DFT results

* CdPbF6 [R-3, rhombohedral], at 6 GPa: mBEEF average volume per atom 13.9 Å^3/atom
* tristrontium diarsenide (Sr3As2) [P-3m1, trigonal]: PET-OMat-S (machine-learned potential) (remark: doubtful: it relaxed to a cell whose proportions differ from the given one's by over 8%) C44 26.20 GPa, Poisson's ratio (Hill) 0.295, isotropic aggregate V_P 3.341 km/s, S-wave velocity of the polycrystalline material 1.803 km/s, Debye temperature (elastic) 184.4 K
* In8N7Sb [P-4m2, tetragonal]: r2SCAN+SOC average volume per atom 17.4 Å^3/atom
* AsOF [Cc, monoclinic], at 2 GPa: TASK computed band gap 5.42 eV
* CaSe2 [Pna2_1, orthorhombic]: OFR2 harmonic mean of the directional hole effective masses 0.412 m₀
* AgFe2GaTe4 [Aem2, orthorhombic]: PET-OMat-S (machine-learned potential) (remark: not the ground state) VRH shear modulus G 12.38 GPa, aggregate Young's modulus Y (VRH) 33.48 GPa, highest Γ-point phonon frequency of the simulation cell 198.9 cm⁻¹, total-energy difference E − E(ordered I-42m) 10.97 meV atom⁻¹, Poisson's ratio (Hill) 0.353, isotropic aggregate V_P 3.137 km/s
* AgIn3N2Se2 [P-4m2, tetragonal]: r2SCAN mass density 6.318 g/cm³, mean distance to the closest neighbouring atom 2.352 Å, lattice constant a 3.811 Å, lattice parameter c 11.55 Å, mean distance between the nitrogen site and the 4 closest atoms 2.212 Å
* Sr3Ga3Si2SbO14 [P321, trigonal], fixed Ba3Ga3Si2SbO14 cell: r2SCAN strong-absorption onset (α = 10 μm⁻¹) 4.739 eV, 589 nm reflectivity 7.898 %, index of refraction n for 589 nm light 1.782, k (589 nm) 0.000, index of refraction n for 193 nm light 2.027, k (193 nm) 0.207
* Sr3GeS [Pm-3m, cubic]: MACE-MPA-0 (machine-learned potential) VRH shear modulus G 15.69 GPa, aggregate Young's modulus Y (VRH) 37.91 GPa, C11 59.23 GPa, C12 2.79 GPa, C44 10.37 GPa, Poisson's ratio (Hill) 0.208
* Ta4MoRuC2N4 [Cm, monoclinic], +1% isotropic strain within the (001) plane: r2SCAN average volume per atom 11.7 Å^3/atom
* Mn3FeCo2Ni6 [Pmm2, orthorhombic]: MACE-MPA-0 (machine-learned potential) average volume per atom 11.5 Å^3/atom
* MnCo3 [R-3m, rhombohedral]: GAM average volume per atom 12.0 Å^3/atom
* Pt2Pd8MgInGe2 [I4/mmm, tetragonal], +1.2% isotropic strain within the (001) plane: r2SCAN lattice constant a 5.725 Å, lattice parameter c 13.78 Å, mass density 11.22 g/cm³, mean distance to the closest neighbouring atom 2.594 Å, distance from indium to the closest atom in its first coordination shell 2.835 Å, distance from indium to the furthest atom in its first coordination sphere 2.863 Å
* MnReB8 [P2/m, monoclinic]: HSE06 (remark: doubtful) average volume per atom 7.7 Å^3/atom
* LuZrInAl [P4mm]: PBEsol lowest optical-branch frequency at the BZ center (negative for an imaginary mode) 85.47 cm⁻¹
* AlVNb2O8 [Cm, monoclinic], (110)-layered antiferromagnetic order: HSE06 largest atomic spin magnetic moment 1.819 μ_B
* Hf2TiVO8 [Pmm2], at 3 GPa: r2SCAN total magnetic moment per atom 0.08 μB per atom
* C6H8O4 [P1, triclinic], +1.2% isotropic strain within the (010) plane: rVV10 average volume per atom 8.7 Å^3/atom [expt.: unstrained C6H8O4 (P1): volume = 9.21 Å³/atom (293 K, diffraction)]
* hexagonal β-CuCNS: r2SCAN computed min. direct gap 2.703 eV [expt.: CuCNS (rhombohedral beta-CuCNS, R3m): smallest direct gap = 3.84 eV (film, UV-vis absorption)]
* orthorhombic CsPbBr3 [Pnma]: r2SCAN average volume per atom 38.5 Å^3/atom [expt.: volume = 39.66 Å³/atom (293 K, diffraction)]
* K2SnAs2 [Ibam, orthorhombic], uniaxial strain ε = +0.8% along [010]: PBEsol average volume per atom 33.4 Å^3/atom
* CrPt2Cd [P4/mmm, tetragonal], uniaxial strain ε = -1.2% along [110]: HSE06 total magnetic moment per atom 0.00 μB per atom
* Ge2Si5C [P3m1, trigonal], at 12 GPa: HSE06 computed band gap 0.00 eV
* Cd2TaN3 [C2/m, monoclinic]: SevenNet-0 (machine-learned potential) formation enthalpy -0.17 eV atom⁻¹
* Mo3Cr2 [P4/mmm, tetragonal], uniaxial strain ε = +2.4% along [001]: PBEsol near-Fermi-level density of states (DOS, window half-width ≈ 0.2 eV) 0.672 states/eV per atom, ΔE vs. the undeformed cell 8.875 meV atom⁻¹, applied uniaxial stress (σ > 0 for tension) 8.817 GPa
* BaSrZr2O6 [P4/mmm, tetragonal]: r2SCAN+rVV10 (remark: doubtful) harmonic mean of the directional hole effective masses 1.260 m₀
* CaLaCu2Pb2 [P-3m1]: PBEsol near-Fermi-level density of states (DOS, window half-width ≈ 0.2 eV) 0.457 states/eV per atom
* TaW3C2N2 [Cm, monoclinic], uniaxial strain ε = -1.6% along [001]: PET-MAD-S 1.6 (machine-learned potential) average volume per atom 10.4 Å^3/atom
* Ag7Zr6F31 [R-3, rhombohedral]: GW (G0W0 from r2SCAN) computed band gap 5.84 eV
* Ag7Pb [Fm-3m, cubic]: LDA formation enthalpy 0.06 eV atom⁻¹
* InGa6Sb5As2 [R3m, rhombohedral]: r2SCAN near-Fermi-level density of states (DOS, window half-width ≈ 0.4 eV) 0.043 states/eV per atom
* ZnTi2O4 [Fd-3m, cubic], -2% isotropic strain within the (111) plane: PET-MAD-S 1.6 (machine-learned potential) average volume per atom 10.6 Å^3/atom